DFT (PBEsol) predicts that Cs1 Na2 P1 (R-3m, #166) (on the lattice of CsNa2As) (remark: doubtful: the gap is so narrow that the bands may be inverted) has a CBM effective mass of 0.08 m_0.

HSE12 gives Br5 Cs2 Li2 Na1 (P1, #1) (-1.5% uniaxial strain along [100]) a calculated energy band gap of 5.83 eV.

DD-r²SCANH predicts that Ba2 Na2 O2 S4 U1 (P-1, #2) (+4.5% biaxial strain in the (001) plane, other dimensions held) has a calculated direct gap Eg,dir of 3.288 eV.

DFT (PBEsol) gives U4B3C5 (Pmm2) a calculated energy band gap of 0.00 eV.

DFT (r2SCAN) predicts that Pd4 Sc3 Zn2 (C2/m, #12) has a K0 of 114 GPa.

DFT (r2SCAN) predicts that Ag2 Cu2 Pd5 Sn3 (Imm2, #44) (-2.4% uniaxial strain along [001]) has a near-Fermi-level density of states (DOS, window half-width ≈ 0.4 eV) of 0.367 states/eV per atom, a strain energy of 1.052 meV/atom and a tension-positive uniaxial stress of -0.745 GPa.

PET-OMAD-S (machine-learned potential) predicts that Al1 Ca1 Ir1 Ti1 (P-42m, #111) has an atomic volume of 16.6 Å3/atom.

DFT (r2SCAN) gives Sc2PSbO8 (Cmmm) a CBM effective mass of 0.40 m_0.

DFT (PBEsol) predicts that Ag1 Cd1 Ni2 Sc4 (R-3m, #166) has a near-Fermi-level density of states (DOS, window half-width ≈ 0.2 eV) of 0.748 states/eV per atom, a modulus of rigidity (Hill average) of 30.28 GPa, a VRH-averaged elastic modulus E of 82.48 GPa, an elastic stiffness coefficient c11 of 142.2 GPa, an elastic stiffness coefficient c12 of 80.91 GPa and an elastic stiffness coefficient c13 of 76.75 GPa.

HLE17 gives Ge1 I4 Tl2 (I4/mmm, #139) a CBM effective mass of 0.17 m_0.

hybrid DFT (HSE06) predicts that PuIn2 (Cmmm) (+1.5% biaxial strain in the (100) plane) (remark: not the ground state) has a near-Fermi-level density of states (DOS, window half-width ≈ 0.4 eV) of 0.419 states/eV per atom.

DFT (PBEsol) gives Hg1 Li4 P2 (R-3m, #166) an atomic volume of 18.6 Å3/atom.

GW (G₀W₀@r²SCAN) gives a two-dimensional (2D) nanosheet of Ge2 Se1 Te1 (+1.5% biaxial strain in its plane) a calculated direct gap Eg,dir of 1.326 eV.

DFT (PBEsol) predicts that As1 Ge1 Sc4 Te2 (P2/m, #10) has a Debye temperature from elastic constants of 349.3 K.

SevenNet-l3i5+D3(BJ) (machine-learned potential) predicts that C24H15F6O8BiS8 (P-1, #2) has a ΔHf of -0.48 eV atom⁻¹.

PET-OMat-S (machine-learned potential) predicts that Co2 Cu1 Pt1 (Pmmm, #47) has a modulus of rigidity (Hill average) of 81.65 GPa, a VRH-averaged elastic modulus E of 213.4 GPa, a Poisson's ratio νH in the Hill approximation of 0.307, a longitudinal sound velocity vl (polycrystalline) of 4.837 km/s, a vt (polycrystal) of 2.553 km/s and a Debye temperature from elastic constants of 366.4 K.

PBEsol+SOC gives Rb2LiNiF6 (Fm-3m) (spins ferromagnetic) a near-Fermi-level density of states (DOS, window half-width ≈ 0.4 eV) of 0.284 states/eV per atom, a largest single-site spin moment (m_max) of 0.796 μ_B and a magnitude of the largest atomic orbital magnetic moment of 0.055 μ_B.

DFT (r2SCAN) predicts that Fe2 Pt1 (Fd-3m, #227) (spins up-up-down-down) (remark: doubtful) has an energy referenced to the calculation started from parallel spins of 486.4 meV per Fe atom.

DFT (PBEsol) gives O3 Sc2 (C2/m, #12) (remark: without LO-TO splitting) a highest optical phonon frequency at Γ of 665 cm^-1. Experimentally, O3 Sc2 (Ia-3) has a highest zone-centre phonon of 669 cm⁻¹ (powder, Raman).

DFT (PBEsol) predicts that Fe1 Pd6 Sb1 (P4/mmm, #123) (+1.5% biaxial strain in the (001) plane) has a magnetic moment of 0.57 Bohr magnetons per atom.

DFT (PBEsol) predicts that Sr4CaCu (P4/mmm) has a frequency of the lowest Γ-point optical mode (negative values denote imaginary frequencies) of 39.78 cm^-1.

DFT (r2SCAN) gives As1 Au4 In2 Sb1 (I4/mmm, #139) (remark: doubtful) a near-Fermi-level density of states (DOS, window half-width ≈ 0.2 eV) of 0.428 states/eV per atom.

GFN1-xTB (tight binding) gives Pb4SnSe4Te (R3m) (remark: without LO-TO splitting) a highest optical phonon frequency at Γ of 203 cm^-1.

hybrid DFT (HSE06) gives Hf1 K2 Pb1 Se4 (P2/m, #10) a calculated direct gap Eg,dir of 1.306 eV.

DFT (PBEsol) gives In2AlP3 (Cmcm) a density of 5.093 g cm⁻³, a mean NN distance of 2.577 Å, a lattice parameter a of 5.312 Å, a b-axis length of 16.07 Å, a unit cell dimension c of 5.342 Å and a mean first-shell distance ⟨R⟩ for the P site of 2.764 Å.

r²SCAN+rVV10 predicts that Mo1 Ru2 Ti3 (P4/mmm, #123) has a near-Fermi-level density of states (DOS, window half-width ≈ 0.2 eV) of 0.626 states/eV per atom.

WC predicts that Fe14CoGa (Cmmm) has a near-Fermi-level density of states (DOS, window half-width ≈ 0.4 eV) of 0.949 states/eV per atom, a DOS spin polarization near EF of 5.37 % and a largest single-site spin moment (m_max) of 2.191 μ_B.

hybrid DFT (HSE06) predicts that Ga2 Mn1 O8 Sb1 (Cmmm, #65) (at 20 GPa) has a largest single-site spin moment (m_max) of 2.492 μ_B.

optPBE-vdW predicts that AuSnSb (P4/nmm) has an atomic volume of 27.1 Å3/atom.

PET-MAD-S 1.6 (machine-learned potential) gives Nb5 Sn1 (Cmmm, #65) (remark: without LO-TO splitting) a highest optical phonon frequency at Γ of 238 cm^-1.

hybrid DFT (HSE06) predicts that Bi3 S3 Sb1 (P2_1/m, #11) (+1% biaxial strain in the (100) plane) has a calculated energy band gap of 1.00 eV.

PET-OMat-S+D3(BJ) (machine-learned potential) predicts that Sb2Se2Te (R3m) (+1.5% shear strain between [11-20] and [1-100]) has a strain energy of 0.507 meV/atom and a stress in shear of 0.378 GPa.